DFT results

Q: What does r²SCAN+rVV10 give for BaLa7As6S2 (Pmmm)?
A: The shear modulus of elasticity is 42 GPa and the Young's modulus is 104 GPa.

Task: estimate the DFT-HSE06 result for ScInSi2Se6 (R3).
Answer: calculated E_g (direct) 2.49 eV and calculated E_g (with SOC) 2.16 eV

Task: estimate the r²SCAN+U result for FeCr2O4 (I41/amd).
Answer: largest atomic magnetic moment 3.32 μ_B, saturation magnetization 0.31 T and ferromagnetic stabilization energy relative to the lowest competing magnetic order -38 meV per magnetic atom
When FeCr2O4 (spinel, Fd-3m) is measured, the saturation moment per atom is 0.12 μB.

Q: What does DFT-r2SCAN give for BiPO4 (I41/a)?
A: The mean atomic volume is 11.8 Å^3/atom.
As measured, BiPO4 (P21/m) has a volume of 13.44 Å³/atom (diffraction).